First-principles data

Task: estimate the PBEsol result for a Lu_Zr center (6-fold site) in hexagonal zirconium monoxide (P-62m) (substituted fraction x = 1/18).
Answer: near-Fermi-level density of states (DOS, window half-width ≈ 0.4 eV) 0.110 states/eV per atom

Q: What does PBEsol give for Ta5Cr (C2/m)?
A: The V/N is 17 Å^3/atom.

Task: estimate the r2SCAN+rVV10 result for an atomically thin sheet of Nb3TeCl7 (P-3m1) (layer count 1).
Answer: electron band mass 2.25 m0

Task: estimate the HSE06 result for the BaNi2Ga2 (100) surface (I4/mmm) (t_film = 10.4 Å).
Answer: workfunction 3.2 eV

Q: What does MACE-MPA-0 (machine-learned potential) give for a Ti_Mo center (site 3 of 4) in Nb3Mo13 (Pm-3m) (substituted fraction x = 1/26)?
A: The substitutional energy is -0.4 eV.

Q: What does LDA give for a film, in (101) orientation, of BaPt4Al4 (slab thickness of about 8 Å, indexed in the ordered cell, Al atoms nearest the surface replaced with Zn)?
A: The calculated band-gap energy is 0.0 eV.

Task: estimate the LDA result for Sc6SbS4 (P21/m).
Answer: near-Fermi-level density of states (DOS, window half-width ≈ 0.4 eV) 0.635 states/eV per atom

Task: estimate the HSE06@PBE result for a sheet of In2Ga2S3Se (Cm) (2 layers).
Answer: calculated band-gap energy 2.3 eV

Task: estimate the PBEsol result for the (0001) surface of TaSn2 (P6222) (4.9 Å film).
Answer: workfunction 4.2 eV

Q: What does SOGGA give for the (11-20) surface of Y4PdCu2Zn (R-3m) (12.2 Å film)?
A: The near-Fermi-level density of states (DOS, window half-width ≈ 0.2 eV) is 0.801 states/eV per atom.

Task: estimate the PBEsol result for the (311) surface of L12 Fe3Ga (Pm-3m) (5.4 Å film).
Answer: workfunction 4.4 eV

Task: estimate the PBEsol result for Fe2Pt2PdNi3 (P4mm).
Answer: near-Fermi-level density of states (DOS, window half-width ≈ 0.4 eV) 0.971 states/eV per atom, spin polarization around the Fermi energy -56.47 % and highest spin moment of any atom 3.130 μB

Q: What does WC give for the KSrBi (10-10) surface (P63/mmc) (t_film = 20.4 Å)?
A: The surface energy is 0.9 J/m2.

Task: estimate the optB86b-vdW result for the AuAsTe (100) surface (C2/m) (t_film = 11.9 Å) (remark: doubtful).
Answer: near-Fermi-level density of states (DOS, window half-width ≈ 0.2 eV) 0.416 states/eV per atom

Task: estimate the r2SCAN result for a Sb_Se center in ordered SrSe0.8Te0.2 (I4/m) (substituted fraction x = 1/16).
Answer: substitutional energy 3.5 eV

Task: estimate the PBEsol result for the (110) surface of DyAl (Pm-3m) (10.1 Å film).
Answer: spin polarization around the Fermi energy -88.02 % and highest spin moment of any atom 4.694 μB

Q: What does PET-OMat-S (machine-learned potential) give for Mn2AlSi (P4/mmm)?
A: The V/N is 12 Å^3/atom.

Q: What does PET-OMat-S (machine-learned potential) give for a neutral P-on-Bi antisite in Sc2PBi (R3m) (28-atom cell, from the pure elements)?
A: The ΔEf is -0.2 eV.

Q: What does HSE06 give for a Sn_Zn center in wurtzite zinc telluride (substituted fraction x = 1/18)?
A: The calculated largest Eg near the Fermi energy is 1.137 eV and the calculated energy separation between the highest filled and lowest empty states is 1.137 eV.
When ZnTe (P63mc) is measured, the band gap is 2.3 eV (nanostructure, micro-photoluminescence of single nanowires at room temperature).

Task: estimate the HSE06 result for the (010) surface of AuAg4Sn (Amm2) (9.2 Å film).
Answer: workfunction 4.3 eV

Q: What does HSE06 give for the ScAgCuIn (110) surface (F-43m) (t_film = 6.9 Å)?
A: The near-Fermi-level density of states (DOS, window half-width ≈ 0.2 eV) is 0.490 states/eV per atom.

Q: What does HSE06 give for a Cd_Te^0 center (site 1 of 3) in ordered Mg0.5Cd0.5S0.5Te0.5 (P3m1) (36-atom supercell, referenced to the pure elements) (remark: doubtful: it includes the strain energy of another functional's geometry)?
A: The ΔEf is 3.2 eV.

Q: What does LDA give for ordered MgZr0.75Ti0.25O3 (P-1) (remark: doubtful: it includes the strain energy of another functional's geometry)?
A: The ΔHf is -3.4 eV atom⁻¹.

Task: estimate the N12 result for the (110) surface of Y8IrZn2 (C2/m) (14.5 Å film) (remark: doubtful: it includes the strain energy of another functional's geometry).
Answer: surface energy 1.2 J/m2

Q: What does r2SCAN+D3(BJ)-ATM give for the (001) surface of BaAgBiS3 (P21/m) (8.8 Å film)?
A: The valence band maximum below the vacuum level is 5.6 eV.

Q: What does vdW-DF-cx give for TiCu4 (Pnma)?
A: The near-Fermi-level density of states (DOS, window half-width ≈ 0.4 eV) is 0.416 states/eV per atom.

Task: estimate the HSE06 result for a film, in (0001) orientation, of Ni2Sn3 (approximately 11 Å thick).
Answer: calculated band-gap energy 0.0 eV

Task: estimate the WC result for the ordered Ba0.5Sr0.5PdP (11-20) surface (P-3m1) (t_film = 6.2 Å) (remark: doubtful: it includes the strain energy of another functional's geometry).
Answer: surface energy 1.1 J/m2

Task: estimate the PBEsol result for a v_Cu^0 center (site 1 of 3) in InCu3Ga4O8 (Pmm2) (32-atom simulation cell).
Answer: calculated energy separation between the highest filled and lowest empty states 0.000 eV

Q: What does HSE06 give for a P_As^0 center (site 1 of 3) in ordered GaP0.125As0.875 (Fmm2) (32-atom supercell, referenced to the pure elements) (remark: doubtful: it includes the strain energy of another functional's geometry)?
A: The ΔEf is 0.0 eV.

Task: estimate the r2SCAN result for ordered Hf0.25Zr1.75Au2In (Amm2).
Answer: average bond length from Zr to its 14 closest atoms 3.198 Å

Task: estimate the r2SCAN result for the ordered In0.8Ga0.2Te (001) surface (Immm) (t_film = 10.8 Å).
Answer: surface energy 0.3 J/m2